First-principles data

## YLaTe₂F₂ (space group P2/m, No. 10)
HSE results
computed E_gap: 1.2 eV

## AlCs₂F₅ (space group P4/mmm, No. 123)
SCAN results
computed E_gap: 6.6 eV

## Ta4NbW (space group C2/m), +1.6% biaxial strain in the (010) plane
HSE results
computed E_gap: 0.0 eV

## ordered Cd₀.₈Hg₀.₂Te (space group R3m, No. 160)
PBEsol0+SOC results
computed E_gap: 1.3 eV
observed: Cd0.8Hg0.2Te (alloy, F-43m): band gap = 1.05 eV (300 K, optical transmission)